DFT results

1. NbSiC2 in P-4m2: PET-OMAD-S (machine-learned potential) (remark: without LO-TO splitting) maximum zone-center phonon frequency (no LO-TO splitting) 731 cm^-1
2. cubic tantalum(IV) carbide, 4 GPa: GGA-PBEsol (remark: without LO-TO splitting) maximum zone-center phonon frequency (no LO-TO splitting) 575 cm^-1
3. tetragonal barium dioxide, (001)-plane biaxial strain: +2.4%, cell clamped out of plane: GGA-PBEsol (remark: without LO-TO splitting) maximum zone-center phonon frequency (no LO-TO splitting) 915 cm^-1 [experiment: unstrained BaO2 (I4/mmm): highest zone-centre phonon 843 cm⁻¹ (powder, Raman)]
4. perovskite potassium trifluoromagnesate in Pm-3m: GGA-PBEsol (remark: without LO-TO splitting) maximum zone-center phonon frequency (no LO-TO splitting) 465 cm^-1 [experiment: highest zone-centre phonon 457 cm⁻¹ (at room temperature, by far-infrared reflectivity, on a single crystal)]
5. antifluorite dilithium oxide, -1% equibiaxial strain in (001): GGA-PBEsol (remark: without LO-TO splitting) maximum zone-center phonon frequency (no LO-TO splitting) 554 cm^-1 [experiment: unstrained Li2O (antifluorite, Fm-3m): highest zone-centre phonon 520 cm⁻¹ (powder, Raman spectroscopy)]
6. AlB2N2P in I-4m2, [100] axis strained uniaxially by -1.2%: GGA-PBEsol (remark: without LO-TO splitting) maximum zone-center phonon frequency (no LO-TO splitting) 945 cm^-1
7. GaCu2Ta in Fm-3m: PET-OMAD-S (machine-learned potential) (remark: without LO-TO splitting) maximum zone-center phonon frequency (no LO-TO splitting) 187 cm^-1
8. PdK2C2 in P-3m1: GGA-PBEsol (remark: without LO-TO splitting) maximum zone-center phonon frequency (no LO-TO splitting) 1828 cm^-1 [experiment: highest zone-centre phonon 1850 cm⁻¹ (powder, Raman)]
9. rocksalt cadmium monoxide, 6 GPa: GGA-PBEsol (remark: without LO-TO splitting) maximum zone-center phonon frequency (no LO-TO splitting) 291 cm^-1 [experiment: CdO (rocksalt, Fm-3m) at ambient pressure: highest zone-centre phonon 262 cm⁻¹ (infrared measurements)]
10. indium monoantimonide (InSb), 6 GPa: GGA-PBE (remark: without LO-TO splitting) maximum zone-center phonon frequency (no LO-TO splitting) 195 cm^-1 [experiment: InSb (zinc blende, F-43m) at ambient pressure: highest zone-centre phonon 180 cm⁻¹ (Raman spectroscopy)]
11. RuZr2N in P6_3/mmc: PET-MAD-S 1.6 (machine-learned potential) (remark: without LO-TO splitting) maximum zone-center phonon frequency (no LO-TO splitting) 469 cm^-1
12. SnCsAs in P6_3mc: DFT-LDA (remark: without LO-TO splitting) maximum zone-center phonon frequency (no LO-TO splitting) 213 cm^-1
13. GaAlP2 in P3m1: RPBE (remark: without LO-TO splitting) maximum zone-center phonon frequency (no LO-TO splitting) 416 cm^-1
14. zincblende cadmium monosulfide in F-43m: PET-OMAD-S (machine-learned potential) (remark: without LO-TO splitting) maximum zone-center phonon frequency (no LO-TO splitting) 232 cm^-1 [experiment: CdS (F-43m): highest zone-centre phonon 246 cm⁻¹ (film, 4.1 nm, 100 K, in situ resonant Raman)]
15. hexagonal lanthanum sesquioxide, 8 GPa: PET-OMAD-S (machine-learned potential) (remark: doubtful: it relaxed to a cell whose proportions differ from the given one's by over 8%; without LO-TO splitting) maximum zone-center phonon frequency (no LO-TO splitting) 396 cm^-1 [experiment: La2O3 (P-3m1) at ambient pressure: highest zone-centre phonon 408 cm⁻¹ (single crystal, Raman spectroscopy)]
16. CsCl-type GaRu: PET-OMat-S (machine-learned potential) (remark: without LO-TO splitting) maximum zone-center phonon frequency (no LO-TO splitting) 208 cm^-1
17. BaAgAs in P-6m2: SevenNet-0 (machine-learned potential) (remark: without LO-TO splitting) maximum zone-center phonon frequency (no LO-TO splitting) 133 cm^-1
18. WC-type zirconium monotelluride: GGA-PBE (remark: without LO-TO splitting) maximum zone-center phonon frequency (no LO-TO splitting) 202 cm^-1
19. MgNaAs in P4/nmm: GGA-PBEsol (remark: without LO-TO splitting) maximum zone-center phonon frequency (no LO-TO splitting) 309 cm^-1
20. GaRh in P2_13: GGA-PBEsol (remark: without LO-TO splitting) maximum zone-center phonon frequency (no LO-TO splitting) 262 cm^-1
21. GaCo2Nb in P4/mmm: GGA-PBEsol (remark: without LO-TO splitting) maximum zone-center phonon frequency (no LO-TO splitting) 258 cm^-1
22. Sn2NiPd in P-3m1: PET-OMat-S (machine-learned potential) (remark: without LO-TO splitting) maximum zone-center phonon frequency (no LO-TO splitting) 229 cm^-1
23. tetragonal lead(II) titanate in P4mm, 5 GPa: PET-OMAD-S (machine-learned potential) (remark: without LO-TO splitting) maximum zone-center phonon frequency (no LO-TO splitting) 589 cm^-1 [experiment: PbTiO3 (tetragonal, P4mm) at ambient pressure: highest zone-centre phonon 794 cm⁻¹ (single crystal, A1(LO3) mode, Raman)]
24. α-alane (aluminum trihydride): GGA-PBEsol (remark: without LO-TO splitting) maximum zone-center phonon frequency (no LO-TO splitting) 1934 cm^-1